First-principles data

According to PET-OMat-S (machine-learned potential), BaAgAl [P4/nmm, #129] has a cell volume per atom of 30.0 A^3/atom.

At the PBEsol+D3 level, Mg5SeTe4 [I-4m2] (-3% biaxial strain in the (001) plane) shows a cell volume per atom of 31.0 A^3/atom.

According to PBEsol, Mn2PtGe [P4/mmm, #123] (-2.4% [100] uniaxial strain) has a cell volume per atom of 13.1 A^3/atom.

According to HSE06, indium vanadate (InVO4) [F-43m, #216] has a cell volume per atom of 26.0 A^3/atom. Measurements on InVO4 (Cmcm) find a volume of 13.53 Å³/atom (diffraction).

At the r2SCAN level, titania (TiO2) [Pna21, #33] (-2% [010] uniaxial strain) shows a cell volume per atom of 24.1 A^3/atom. In experiments on unstrained TiO2 (P42/mnm), the volume is 10.41 Å³/atom (diffraction).

According to BEEF-vdW, Ga2S2Se [Imm2, #44] has a cell volume per atom of 24.0 A^3/atom.

At the r2SCAN level, BaFeRhP2 [I-4m2, #119] shows a cell volume per atom of 18.9 A^3/atom.

At the PBEsol level, RbLi2YCl6 [R-3, #148] (at 4 GPa) shows a cell volume per atom of 24.0 A^3/atom.